First-principles data

| crystal | symmetry | case | method | result | experiment |
|---|---|---|---|---|---|
| TaNi7P24 | R-3 | - | a learned potential, on a structure that the potential relaxed and DFT didn't | volume by a learned potential, on a structure that it relaxed and DFT didn't 15.32 Å³ per atom; formation energy by a learned potential, on a structure that it relaxed and DFT didn't -0.277 eV per atom; energy above rivals by a learned potential, on a structure that it relaxed and DFT didn't 82 meV per atom | - |
| Al2SnO4 | Cm | - | r²SCAN | net moment 0.00 μB per atom | - |
| HfTi2O6 | P-1 | - | r²SCAN+rVV10 | volume 12.2 Å³ per atom | - |
| K2HfO3 | Immm | - | r²SCAN+rVV10, from the elastic constants | longitudinal sound speed of a polycrystal 4.73 km/s; shear sound speed of a polycrystal 2.35 km/s; Debye temperature from the elastic constants 258 K | - |
| Y2Au2In | P4/mbm | neutral In-site vacancy | r²SCAN | change of the net moment by a vacancy 0.00 μB | - |
| LaPd5 | P6/mmm | (10-12) slab | r²SCAN | surface energy 1.57 J/m² | - |
| Sc4Ti3N5 | P63/mmc | - | r²SCAN | net moment 0.00 μB per atom | - |
| GeS2 | I-4 | - | r²SCAN+rVV10 | energy of formation -0.35 eV per atom | GeS2 (phase not stated): formation enthalpy = -125.4 kJ/mol (298 K) |
| Ba2MgMoO6 | Fm-3m | (110) slab | r²SCAN | ionization potential 5.61 eV | - |
| BeAl2SiP4 | I-42m | - | r²SCAN | electronic permittivity by r2SCAN 7.98 | - |
| YAlGeTe | P-3m1 | (0001) slab | r²SCAN+rVV10 | surface energy 0.16 J/m² | - |
| MnGe | P63/mmc | - | r²SCAN | bulk modulus 93 GPa | MnGe (cubic B20, P213): bulk modulus = 106 GPa (powder, neutron diffraction under pressure) |